First-principles data

Calculations on the (110) surface of PrRh2Pb (space group Fm-3m) with learned potential, on a structure that it relaxed and DFT didn't yield a ML-potential ΔE_ads(CO) on the ML-relaxed, not DFT-relaxed, structure of -1.45 eV.
Calculations on InPd₃Sc₄ (space group R3̄m) with r²SCAN yield a K0 of 107 GPa.
With r²SCAN, we obtain for interstitial Se in Hf5CN4 (space group R-3m) (remark: with one C atom pushed out of its site) a relaxation volume of one Se interstitial of 24.4 Å^3.
Calculations on AgBSe₂ (space group I4̄2d) with r²SCANh yield a theoretical band-gap energy of 2.69 eV.
With r²SCAN+rVV10, we obtain for the (110) surface of RbClF (space group P4/mmm) a semilocal ionization energy of 5.87 eV and an EA (semi-local DFT) of 2.92 eV.
With r²SCAN+rVV10, we obtain for RhZrGe (space group Pnma) a γ (most stable face and termination) of 2.06 J/m^2.
Calculations on Ca2TiRuO6 (space group P21/c) with r²SCAN yield a net spin moment of 0.20 μ_B/atom.
With r²SCAN, we obtain for Sc2BiSe (space group R-3m) an elastic shear modulus of 45 GPa and an elastic modulus of 111 GPa.
Calculations on Sc₁₅Sr₁₆TlO₄₀ (space group Cm) with r²SCAN yield a volume of 14.6 Å3/atom.
Measurements on BaGa2B2O7 (Cmcm) find a volume of 12.36 Å³/atom (diffraction). With r²SCAN+rVV10, we obtain for BaGa2B2O7 (space group Cmcm) a volume of 12.2 Å3/atom.
Calculations on In₂Pd₃Sr (space group P6/mmm) with r²SCAN+rVV10 yield a net spin moment of 0.00 μ_B/atom.
Calculations on Ni₂PrGeP (space group P4/nmm) with r²SCAN yield a crystallographic density Dx of 7.48 g/cc, a formation energy with respect to competing phases of 66 meV atom⁻¹ and a total DOS at the Fermi energy of 0.55 per eV per atom.
Calculations on Zn₂PN₃ (space group Cmc2₁) with DD-RSH-CAM with spin-orbit coupling yield a theoretical lowest direct band-to-band transition energy minus band gap in DD-RSH-CAM of 0.90 eV.
Calculations on the Nd₃NSe₃ (100) surface (space group Pnma) with r²SCAN+D4 (remark: 4f levels left out) yield a valence band maximum below the vacuum level of 5.11 eV.
With G₀W₀@r²SCAN, we obtain for BiScS3 (space group Pnma) (start: r²SCAN) a minimum direct G0W0 band gap (r2SCAN starting point) of 2.44 eV and a difference between the direct and fundamental band gaps (G0W0 from r2SCAN) of 0.07 eV.
As measured, V5Si3 (I4/mcm) has a shear modulus of 101 GPa and a Young's modulus of 257 GPa (D8m). With r²SCAN, we obtain for tetragonal pentavanadium trisilicide an elastic shear modulus of 130 GPa and an elastic modulus of 323 GPa.